tetragonal BaO2 | GLLB-SC | calculated direct band gap: 5.561 eV
monoclinic Ba2BiTaO6 | GW (G₀W₀@PBE) | calculated direct band gap: 3.506 eV [expt.: Ba2BiTaO6 (R-3): band gap 3.2 eV (film, 40 nm, optical absorption)]
brannerite-type ZnV2O6, -2.4% biaxial strain parallel to (001), zero out-of-plane strain | r²SCAN | calculated direct band gap: 2.503 eV [expt.: unstrained ZnV2O6 (C2/m): smallest direct gap 2.6 eV (powder, diffuse reflectance)]
trigonal In2GaP3 (No. 156), +2% (0001) biaxial strain | HSE06@PBE (remark: doubtful: a single step from semilocal orbitals may not be sound here) | calculated direct band gap: 0.807 eV
hexagonal InGaS2 (No. 187) | PBE+D3(BJ) | calculated direct band gap: 1.035 eV
Mg3Zn2S5 (Immm), -3% uniaxial strain along [010], other dimensions held | HSE06@PBE | calculated direct band gap: 2.239 eV
wurtzite MgTe, uniaxially strained by +2.4% along [0001] | GW (G₀W₀@PBEsol) | calculated direct band gap: 3.381 eV [expt.: unstrained MgTe (β, wurtzite, P63mc): band gap 3.49 eV (direct)]
tetragonal LiO4I (No. 88) | GW (G₀W₀@PBE) | calculated direct band gap: 4.949 eV
trigonal Cd2HgS2Se (No. 156) | PBE0 | calculated direct band gap: 1.474 eV
rhombohedral LaCuAsCl (No. 160), constrained to the LaCuPCl lattice | revPBE | calculated direct band gap: 2.006 eV
SnGe5Te6 (Pm) | PBEsol | calculated direct band gap: 0.273 eV
hexagonal BaS (No. 194), initial structure: NiAs type | HSE06 | calculated direct band gap: 3.272 eV [expt.: BaS (NaCl type, Fm-3m): smallest direct gap 3.94 eV (single crystal, 2 K, direct gap at X point)]
orthorhombic La2Ti2O7 (No. 36), +2.4% [010]/[100] shear strain | HSE06 | calculated direct band gap: 4.583 eV [expt.: unstrained La2Ti2O7 (P21): optical gap 4.0 eV]
Y3GaO6 (Cmc21), +0.5% uniaxial strain along [001] | PBE0@PBE | calculated direct band gap: 6.410 eV [expt.: unstrained Y3GaO6 (Cmc21): band gap 5.49 eV (powder, UV-visible absorption)]
orthorhombic tridymite (SiO2) (No. 20) | HSEsol | calculated direct band gap: 7.414 eV [expt.: SiO2 (P42/mnm): optical gap 8.75 eV (single crystal, 290 K, optical absorption threshold)]
tetragonal SrPbTi2O6 (No. 123), -1% (001) biaxial strain | vdW-DF | calculated direct band gap: 2.091 eV
tetragonal HfZr3O8 (No. 115), uniaxially strained by +2.4% along [001] | mBJ | calculated direct band gap: 5.101 eV
Cd2Zn2S3Te (P3m1) | HSE06 | calculated direct band gap: 0.422 eV
alpha-MoTe2, ε = +2% along [11-20], all other strain components zero | vdW-DF-cx | calculated direct band gap: 0.922 eV [expt.: unstrained MoTe2 (P63/mmc): smallest direct gap 1.06 eV (spectroscopic ellipsometry)]
rhombohedral In2GaAlO6 (No. 146), +1.5% [11-20]/[1-100] shear strain | PBE0@PBE | calculated direct band gap: 4.626 eV
CoSb3 (Im-3) | PBE (remark: doubtful: the gap is so narrow that the bands may be crossed or inverted) | calculated direct band gap: 0.138 eV [expt.: band gap 0.04 eV (from Shubnikov-de Haas data, p-type)]
monoclinic MgZnO2 (No. 8), uniaxially strained by +3% along [010] | BLYP | calculated direct band gap: 2.018 eV [expt.: MgZnO2 (alloy, P63mc): band gap 4.5 eV (film)]
InGaAl4N6 (P3m1), +2.4% biaxial strain in the (11-20) plane | HSE06@PBE | calculated direct band gap: 2.253 eV
CdHgTe2 (P3m1) | PW91 | calculated direct band gap: 0.153 eV
trigonal TiSn2S3Se3 (No. 156), -2.25% (0001) biaxial strain | HSE06 | calculated direct band gap: 0.928 eV
monoclinic Cd3ZnTe4 (No. 8), -3% (001) biaxial strain | LDA | calculated direct band gap: 0.753 eV
trigonal YCu2GaO4 (No. 164), constrained to the ScCu2GaO4 lattice | HSEsol | calculated direct band gap: 3.569 eV
monoclinic GeSi2 (No. 8) | vdW-DF-cx | calculated direct band gap: 0.443 eV
trigonal InGa3Se2S2 (No. 156), P = 4 GPa | optB86b-vdW | calculated direct band gap: 1.064 eV
trigonal MgCd3S2Se2 (No. 156) | PBE0 | calculated direct band gap: 2.566 eV
BiSbSTe2, sheet, +0.5% biaxial strain in its plane | HSE06 | calculated direct band gap: 1.431 eV
hexagonal BN (No. 194), -1% (0001) biaxial strain | PBE0@PBE | calculated direct band gap: 5.720 eV [expt.: BN (hexagonal (layered), P63/mmc): smallest direct gap 6.42 eV (film, 300 K, photocurrent excitation spectroscopy)]